Computed values

Formula	Symmetry	Case	lab value	Method	Remark	Result
greenockite (CdS)	-	under biaxial strain of +1% in the (10-10) plane	unstrained CdS (P63mc): band gap = 2.42 eV (bulk)	HSE06@PBE	-	calculated smallest direct gap 2.045 eV
C16H10ZnN4O2	P-1	+2.4% uniaxial strain along [100], other dimensions held	-	GAM	-	calculated smallest direct gap 2.618 eV
B-Nb2O5	-	-	Nb2O5 (orthorhombic, Pbam): band gap = 3.5 eV	HSE06 hybrid DFT	-	calculated smallest direct gap 4.217 eV
Cd2 Mg2 S1 Se3	No. 156	-	-	HSE06 hybrid DFT	-	calculated smallest direct gap 2.301 eV; shear modulus (Hill average) 17.25 GPa; Young's modulus (Hill average) 46.62 GPa; elastic constant C11 76.82 GPa; elastic constant C12 43.45 GPa; elastic constant C13 36.97 GPa
H2 La1 O4 Yb1	No. 6	-	-	HSE06 hybrid DFT	4f levels left out	calculated smallest direct gap 5.534 eV; median energy of the optical transitions 11.80 eV
Cd1 Pb4 Se2 Te3	No. 160	-	-	DFT-LDA	-	calculated smallest direct gap 0.818 eV
Al2 Ga4 In1 Sb7	No. 160	under biaxial strain of -3% in the (0001) plane	-	HSE06 hybrid DFT	-	calculated smallest direct gap 0.737 eV
O1 Sn1	No. 29	-	O1 Sn1 (P4/nmm): smallest direct gap = 2.27 eV	HSE06 hybrid DFT	-	calculated smallest direct gap 2.819 eV; hole mass (harmonic mean over directions) 0.759 m_e; median energy of the optical transitions 5.042 eV
Mg1 Te2 Zn1	No. 6	-	-	optPBE-vdW	-	calculated smallest direct gap 1.587 eV
Al1 Ga1 S3	No. 25	keeping the AlGaSe3 lattice	-	MGGAC	-	calculated smallest direct gap 2.524 eV
Al1 Co1 Mn1 Ta1	No. 216	-	-	HSE03	-	calculated smallest direct gap 1.331 eV
C18H16N2S4	No. 2	-	-	N12	-	calculated smallest direct gap 0.722 eV
Hg1 Mg2 Te5 Zn2	No. 119	-	-	HSE06 hybrid DFT	-	calculated smallest direct gap 1.901 eV
Cu2 Ge1 O4 Pb1	No. 23	-	-	HSE06 hybrid DFT	-	calculated smallest direct gap 2.411 eV
Zn4Sn3SiP8	C2	+2.4% biaxial strain in the (001) plane, other dimensions held	-	PBEsol+D3(BJ)	-	calculated smallest direct gap 0.892 eV
Ge1 Pb3 Se4	No. 139	-	-	vdW-DF-cx	-	calculated smallest direct gap 0.259 eV
Cs2YScSe4	P-3m1	+1.2% biaxial strain in the (11-20) plane	-	HSE06 hybrid DFT	-	calculated smallest direct gap 3.132 eV; energy relative to the unstrained cell 2.084 meV/atom; mean in-plane stress, positive in tension 0.933 GPa
zinc-blende BeTe	-	under biaxial strain of -0.8% in the (111) plane	unstrained BeTe (F-43m): smallest direct gap = 4.1 eV (298 K)	B3PW91	-	calculated smallest direct gap 4.744 eV
K4 O5 W1	No. 79	-	-	TASK	-	calculated smallest direct gap 4.810 eV
Zn2STe	I-42d	-	-	HSE06 hybrid DFT	-	calculated smallest direct gap 2.422 eV; hole mass (harmonic mean over directions) 0.376 m_e
S	No. 58	under biaxial strain of +1.5% in the (001) plane	-	evGW0@r2SCAN	-	calculated smallest direct gap 4.128 eV
K3 Si1 Te3	No. 12	-	-	sX-LDA	-	calculated smallest direct gap 2.382 eV
Cs1 H2 O8 P2 Sc1	No. 14	uniaxial strain ε = +4.5% along [100]	-	HSEsol+SOC	-	calculated smallest direct gap 6.797 eV
Al1 Cr2 In1 O8	No. 164	keeping the ScInCr2O8 lattice	-	HSE06 hybrid DFT	-	calculated smallest direct gap 2.750 eV
HgCl	I4/mmm	-	-	GW (G₀W₀@HSE06)	-	calculated smallest direct gap 5.168 eV
GePBr	P63mc	at 2 GPa	-	HSEsol	-	calculated smallest direct gap 1.455 eV
coesite (SiO2)	-	+1.6% biaxial strain in (010), no Poisson relaxation	unstrained SiO2 (P42/mnm): optical gap = 8.75 eV (single crystal, 290 K, optical absorption threshold)	GW (G₀W₀@r2SCAN)	-	calculated smallest direct gap 8.892 eV
YInOSe2	P4/nmm	-	-	HSE06 hybrid DFT	-	calculated smallest direct gap 1.649 eV
Bi4 S7 Sn1	No. 8	-	-	WC	-	calculated smallest direct gap 0.554 eV
Ag1 La5 S8	No. 82	-	-	r2SCAN+rVV10	-	calculated smallest direct gap 2.294 eV
CdI2-type SiS2	No. 164	-	-	r2SCAN+D3(BJ)	-	calculated smallest direct gap 2.342 eV
Pb1 S1 Se3 Zn3	No. 25	uniaxial strain ε = +1% along [010]	-	HSE06 hybrid DFT	-	calculated smallest direct gap 2.263 eV